{"formula": "tantalum tungsten molybdenum phosphide (TaWMo₅P₇)", "sg": "P3m1, no. 156", "case": "neutral molybdenum vacancy (site 4 of 5), pure-element reservoirs, 42-atom supercell", "xc": "r2SCAN", "remark": "doubtful: it includes the strain energy of another functional's geometry", "ΔE_f [eV]": 2.52}
{"formula": "GeC3", "sg": "P-4m2", "xc": "GFN1-xTB (tight binding)", "average volume per atom [Å³ per atom]": 8.6}
{"formula": "Zn6S4SeTe", "sg": "P3m1", "xc": "mBJ", "theoretical largest spacing between adjacent energy levels near the Fermi level [eV]": 1.555, "theoretical energy gap between occupied and unoccupied states [eV]": 1.555}
{"formula": "tin lead oxide (SnPb₃O₄)", "sg": "I4mm, no. 107", "case": "free-standing 2D crystal, 1L", "xc": "LDA", "remark": "doubtful", "VBM depth below vacuum [eV]": 4.35}
{"formula": "SiGe", "sg": "P3m1", "xc": "PBE", "cell parameter a [Å]": 7.945, "lattice parameter c [Å]": 9.702}
{"formula": "gamma-TeO₂(001) slab", "case": "17.6 Å thick film", "xc": "r2SCAN+D3(BJ)", "VBM depth below vacuum [eV]": 7.23}
{"formula": "intermetallic Ni₂In₃(0001) slab", "sg": "P3̄m1, no. 164", "case": "16.1 Å thick film", "xc": "PBEsol", "remark": "doubtful: it includes the strain energy of another functional's geometry", "surface energy [J/m2]": 1.24}
{"formula": "Pt6Au5Zn", "sg": "P-6m2", "xc": "PBEsol", "density of states N(E) averaged over approximately E_F ± 0.4 eV [states/eV per atom]": 0.527}
{"formula": "intermetallic NbPt₂(110) slab", "sg": "Immm, no. 71", "case": "9.1 Å thick film", "xc": "PBEsol", "surface energy [J/m2]": 2.24}
{"formula": "BiSbSe2Te", "sg": "R3m", "xc": "LDA", "lowest ω_opt(Γ) (< 0 if imaginary) [1/cm]": 52.39}
{"formula": "I1 N1 Ti1", "case": "free-standing 2D crystal", "xc": "LDA", "E_vac − E_CBM [eV]": 5.48}
{"formula": "NaGaSi2O6", "sg": "C2/c", "experimental value": "volume 10.43 Å³/atom (295 K, diffraction)", "xc": "MACE-MPA-0 (machine-learned potential)", "average volume per atom [Å³ per atom]": 10.9}